{"compound": "monoclinic MoTi4(010) surface", "space_group": "P21/m", "system": "8.7 Å film", "method": "SevenNet-0 (machine-learned potential)", "remark": "doubtful", "surface energy [J/m²]": 1.81}
{"compound": "orthorhombic FeO3Y(001) surface", "space_group": "Pnma", "system": "10.3 Å film", "method": "PBEsol", "surface energy [J/m²]": 1.21}
{"compound": "TaMo2", "space_group": "P4/mmm", "system": "(110) surface, 9.0 Å film", "method": "r²SCAN+SOC", "work function [eV]": 4.55}
{"compound": "Pt2PdNi3", "space_group": "P3m1", "method": "HSE06", "net magnetic moment [μB per atom]": 0.67}
{"compound": "Ti3AgCu4", "space_group": "Pmm2", "method": "SG4", "density of states within about 0.4 eV of the Fermi level [states/eV per atom]": 0.823}
{"compound": "Fe3Ni2Pt", "system": "(110) slab, about 7 Å thick (on the ordered crystal's own axes), with Mn for the outermost Fe", "method": "HSE06", "work function [eV]": 4.48}
{"compound": "monoclinic BaO6Ta2", "space_group": "C2/m", "system": "point defect Mo_Ta, 1 in 12", "method": "HSE06", "substitution energy [eV]": 4.00}
{"compound": "CoPt4Pd", "space_group": "P4/mmm", "method": "EAM (force field)", "remark": "without LO-TO splitting", "highest zone-center phonon frequency [cm⁻¹]": 235}
{"compound": "tetragonal Ga3NbTi4", "space_group": "I4/mcm", "method": "r2SCAN", "lattice constant a [Å]": 10.20, "lattice constant c [Å]": 5.043, "density [g/cm³]": 6.246, "mean distance to the nearest neighbour [Å]": 2.644, "shortest distance between two atoms [Å]": 2.522}
{"compound": "tetragonal Co4Ga5Mn(110) surface", "space_group": "P4/mmm", "system": "7.9 Å film", "method": "r2SCAN", "density of states within about 0.2 eV of the Fermi level [states/eV per atom]": 0.485, "spin polarisation near the Fermi level [%]": -23.33, "largest spin moment on one atom [μB]": 4.026}
{"compound": "GeLa4Sb", "system": "(001) slab, about 9 Å thick (on the ordered crystal's own axes)", "method": "PBEsol", "lattice constant a [Å]": 6.475, "lattice constant b [Å]": 6.601, "mean distance to the nearest neighbour [Å]": 3.083, "height between the outermost atoms [Å]": 6.935}
{"compound": "cubic CrF6La(001) surface", "space_group": "Fm-3m", "system": "4.2 Å film", "method": "TASK", "net magnetic moment [μB per atom]": 0.38}
{"compound": "hexagonal Nb5Si3", "system": "point defect Bi_Si, 16.7% Bi", "method": "PBEsol", "remark": "doubtful: the average over energy may be far from the value at the Fermi level itself, and can even change the other way", "density of states within about 0.4 eV of the Fermi level [states/eV per atom]": 0.584}
{"compound": "trigonal HfSe8Sn2Zr", "space_group": "P3m1", "system": "point defect S_Se (site 7 of 8), 1 in 32", "method": "HSE06+D3(BJ)", "calculated widest gap near the Fermi level [eV]": 1.107, "calculated gap between filled and empty levels [eV]": 1.107}
{"compound": "Ba2GaAl4Si3", "space_group": "P-4m2", "method": "r2SCAN", "lattice constant a [Å]": 4.665, "lattice constant c [Å]": 10.18}
{"compound": "tetragonal Mg3RuSc4(110) surface", "space_group": "P4/mmm", "system": "6.8 Å film", "method": "PBEsol", "surface energy [J/m²]": 1.30}
{"compound": "monoclinic SiY", "space_group": "P21/m", "method": "HSE06", "calculated band gap [eV]": 0.00, "experiment": "SiY (Cmcm): band gap 0 eV (metallic, no gap)"}
{"compound": "Ti3Zn3N", "space_group": "Fd-3m", "system": "Mo substituting for Ti, 1 in 12", "method": "r²SCAN+SOC", "substitution energy [eV]": 0.94}
{"compound": "orthorhombic Mn(001) surface", "space_group": "Cmcm", "system": "13.1 Å film", "method": "r2SCAN", "remark": "doubtful", "surface energy [J/m²]": 3.33}
{"compound": "trigonal Mo2STe7W2", "space_group": "P3m1", "method": "r2SCAN", "calculated gap between filled and empty levels [eV]": 0.169}
{"compound": "cubic NNi8", "space_group": "Fm-3m", "method": "PBEsol", "lowest optical phonon at the zone centre (negative if imaginary) [cm⁻¹]": 114.8}
{"compound": "monoclinic Bi2CuIn2", "space_group": "C2/c", "system": "point defect Ag_In, 1 in 12", "method": "PBEsol", "remark": "doubtful", "substitution energy [eV]": 0.33}
{"compound": "cubic Br6Cs2Th", "space_group": "Fm-3m", "method": "HSE06", "calculated band gap [eV]": 5.48}
{"compound": "hexagonal Ga6Ti", "space_group": "P63/mmc", "system": "neutral point defect Ti_Ga (site 1 of 2), 28-atom cell", "method": "r2SCAN", "mean outward shift of the defect site's first shell of neighbours [Å]": -0.005, "largest shift of a host atom [Å]": 0.147}
{"compound": "orthorhombic O3SiZn", "space_group": "Ibam", "method": "DSH", "calculated widest gap near the Fermi level [eV]": 8.004, "calculated gap between filled and empty levels [eV]": 8.004}
{"compound": "tetragonal Al2Se4Zn", "space_group": "P-42m", "system": "neutral point defect Va_Al, 56-atom cell", "method": "r²SCAN+D4", "calculated widest gap near the Fermi level [eV]": 0.933, "calculated gap between filled and empty levels [eV]": 0.850, "experiment": "undoped Al2Se4Zn (I-4): band gap 3.52 eV (13 K, optical energy gap)"}
{"compound": "tetragonal CdMgP4Si2", "space_group": "I-4", "system": "point defect Ge_Si (site 1 of 2), 1 in 8", "method": "r2SCAN", "lattice constant a [Å]": 5.706, "lattice constant c [Å]": 10.39, "mean distance from the doped site to its 4 nearest neighbours [Å]": 2.327, "change in volume per atom [%]": 0.698}
{"compound": "orthorhombic S3Sc4", "space_group": "Cmmm", "system": "point defect Br_S (site 1 of 2), 1 in 12", "method": "PBEsol", "density of states within about 0.4 eV of the Fermi level [states/eV per atom]": 0.574}
{"compound": "rhombohedral La3Mn2O14Sb3", "space_group": "R-3m", "system": "point defect Al_Mn (8-fold site), 1 in 4", "method": "r2SCAN", "remark": "doubtful: the moment doesn't fit the electron count, so bands are partly filled on this k-mesh", "net spin moment of the cell [μB]": 14.37, "largest spin moment on one atom [μB]": 4.393}
{"compound": "Sn2GeS2Se4", "system": "sheet", "method": "PBEsol", "ionization potential [eV]": 5.94}
{"compound": "Au13Cu3", "space_group": "Amm2", "method": "r2SCAN", "remark": "doubtful", "density of states within about 0.4 eV of the Fermi level [states/eV per atom]": 0.254}
{"compound": "rhombohedral Bi3SbTe4Y8", "space_group": "R-3m", "system": "point defect Se_Te (site 1 of 2), 1 in 8", "method": "PBEsol", "density of states within about 0.4 eV of the Fermi level [states/eV per atom]": 0.411}